Computed values

| crystal | space group | system | method | remark | result | observed |
|---|---|---|---|---|---|---|
| ZnNiW6 | Pm-3 | on the lattice of Ta6NiZn | LAK | - | density of states within about 0.2 eV of the Fermi level 0.828 states/eV per atom | - |
| GaB2N2Sb | Cm | at 2 GPa | r2SCAN | - | density of states within about 0.2 eV of the Fermi level 0.260 states/eV per atom | - |
| BaPbNb2O6 | P4/mmm | at 10 GPa | LDA | - | density of states within about 0.2 eV of the Fermi level 0.287 states/eV per atom | - |
| L1₂-ordered Pt3Ag | - | -4.5% uniaxial strain along [001], other dimensions held | r2SCAN | - | density of states within about 0.2 eV of the Fermi level 0.818 states/eV per atom; mean Fermi velocity 4.572 10⁵ m/s; energy relative to the unstrained cell 29.92 meV/atom; uniaxial stress, positive in tension -14.20 GPa | - |
| Cd3Au2Ni3 | Pmmm | - | r2SCAN | doubtful | density of states within about 0.2 eV of the Fermi level 0.369 states/eV per atom | - |
| SbB3N4 | Pmm2 | on the lattice of AlB3N4 | rev-vdW-DF2 | - | density of states within about 0.2 eV of the Fermi level 0.353 states/eV per atom | - |
| CoFe | P21/m | - | r2SCAN | - | density of states within about 0.2 eV of the Fermi level 0.570 states/eV per atom; mean Fermi velocity 4.691 10⁵ m/s; spin polarisation near the Fermi level -53.84 %; largest spin moment on one atom 2.780 μB | Fe0.5Co0.5 (alloy): ordered moment = 2.9 μB (for Fe, neutron diffraction) |
| In4Sb3N | P-43m | - | LDA | - | density of states within about 0.2 eV of the Fermi level 0.446 states/eV per atom | - |
| NaCl-type GdN | - | - | r2SCAN | - | density of states within about 0.2 eV of the Fermi level 0.029 states/eV per atom; spin polarisation near the Fermi level 99.95 %; largest spin moment on one atom 6.791 μB | GdN (Fm-3m): ordered moment = 7 μB (film, 79.4 nm, for Gd, SQUID saturation magnetisation) |
| CuRh | Cmmm | at 3 GPa | PBE | - | density of states within about 0.2 eV of the Fermi level 1.278 states/eV per atom; mean Fermi velocity 3.437 10⁵ m/s | - |
| B20 MnSi | P213 | -0.5% biaxial strain in the (001) plane | PBEsol | - | density of states within about 0.2 eV of the Fermi level 0.661 states/eV per atom; spin polarisation near the Fermi level -46.16 %; largest spin moment on one atom 1.012 μB | unstrained MnSi (cubic B20, P213): ordered moment = 0.4 μB (for Mn, 0 K) |
| Cu2Pt | Fm-3m | - | LAK | doubtful | density of states within about 0.2 eV of the Fermi level 0.394 states/eV per atom; mean Fermi velocity 3.255 10⁵ m/s | - |